Calculated properties

With r²SCAN, we obtain for NiCuAl3 (P3m1) a bulk elastic modulus of 132 GPa.
With PBEsol, we obtain for BaPb2As2 (P-3m1) a bulk elastic modulus of 37 GPa.
Calculations on CuY (Pm3̄m, no. 221) with PBEsol yield a bulk elastic modulus of 80 GPa. In experiments on it, the bulk modulus is 70.5 GPa (single crystal, from single-crystal elastic constants).
With PBEsol, we obtain for B2 HfRu (Pm3̄m, no. 221) a bulk elastic modulus of 217 GPa.
With PBEsol, we obtain for marcasite RuP₂ a bulk elastic modulus of 208 GPa.
Calculations on IrCu (P4/mmm, no. 123) with MACE-MPA-0 (machine-learned potential) yield a bulk elastic modulus of 217 GPa.
With PET-OMAD-S (machine-learned potential), we obtain for rutile-type IrO₂ (pressurized to 9 GPa) a bulk elastic modulus of 325 GPa.
With PBEsol, we obtain for InN (pressurized to 15 GPa) a bulk elastic modulus of 201 GPa. In the lab, InN (wurtzite, P63mc) at ambient pressure shows a bulk modulus of 140 GPa (300 K, adiabatic, derived from measured elastic constants).
Calculations on defect chalcopyrite HgIn2Te4 (I-4) with PET-OMAD-S (machine-learned potential) yield a bulk elastic modulus of 23 GPa. Measurements on HgIn2Te4 (defect stannite, I-42m) find a bulk modulus of 29.9 GPa (single crystal, ultrasonic pulse superposition).
With r²SCAN, we obtain for TiC (Fm3̄m, no. 225) (lattice fixed to that of ZrC) a bulk elastic modulus of 75 GPa. Measurements on unstrained TiC (cubic, Fm-3m) find a bulk modulus of 242 GPa (polycrystal, 293 K).
Calculations on TiW₂Al (P4/mmm, no. 123) with PET-OMAD-S (machine-learned potential) yield a bulk elastic modulus of 182 GPa.
With PBEsol, we obtain for rock-salt SrS (Fm3̄m, no. 225) (pressurized to 2 GPa) a bulk elastic modulus of 62 GPa. As measured, SrS (Fm-3m) at ambient pressure has a bulk modulus of 58 GPa.
Calculations on Ti₂NbMoN₄ (Cmmm, no. 65) with PBEsol yield a bulk elastic modulus of 325 GPa.
Calculations on BaAlGe (P6̄m2, no. 187) with PET-OMAD-S (machine-learned potential) yield a bulk elastic modulus of 45 GPa.
Calculations on GaBP2 (R3m) with PET-MAD-S 1.6 (machine-learned potential) yield a bulk elastic modulus of 112 GPa.
With PBEsol, we obtain for ordered TaAs₀.₇₅P₀.₂₅ (C2, no. 5) a bulk elastic modulus of 198 GPa.